Calculated properties

C2 Si1 V1 [R3m, no. 160]
functional: DFT-PBEsol
remark: without LO-TO splitting
ω_max(Γ): 770 cm-1

Ir-Ag compound IrAg7 [Fm-3m, no. 225], external pressure of 9 GPa
functional: DFT-r2SCAN
cell parameter a: 7.966 Å
mass per unit volume: 12.45 g cm⁻³
average nearest-neighbour interatomic distance: 2.816 Å
shortest Ir–X distance (X in the first shell): 2.816 Å
first-shell Ir bond distance (max.): 2.816 Å
relative change in volume ΔV/V0: -5.830 %

Ba2Zn2Ge [C2/c]
functional: DFT-PBEsol
E_form: -0.29 eV/atom

thortveitite-type In2Ge2O7 [C2/m]
functional: PET-OMat-S (machine-learned potential)
average volume per atom: 13.5 Å3/atom
experimental value: volume 12.54 Å³/atom (diffraction)

As1 Cu1 O4 [C2/m, no. 12]
functional: r2SCAN+D3(BJ)
hole conductivity effective mass (directional harmonic mean): 3.860 m0

palladium iron boride (PdFe2B) [Cmcm, no. 63]
functional: GAM
near-Fermi-level density of states (DOS, window half-width ≈ 0.2 eV): 0.682 states/eV per atom
spin polarization around the Fermi energy: -51.07 %
maximum site-projected spin moment: 2.601 μB

AuSn2Sb3 [Cm], Imm2 order
functional: DFT-r2SCAN
mass per unit volume: 6.532 g cm⁻³
average nearest-neighbour interatomic distance: 2.733 Å

Mg2AuInS4 [I-42m], +1% biaxial strain in the (001) plane
functional: DFT-HSE06
calculated direct gap Eg,dir: 2.207 eV
hole conductivity effective mass (directional harmonic mean): 0.560 m0
strain energy Es: 0.774 meV atom⁻¹
direction-averaged in-plane stress σip (positive for tension): 0.557 GPa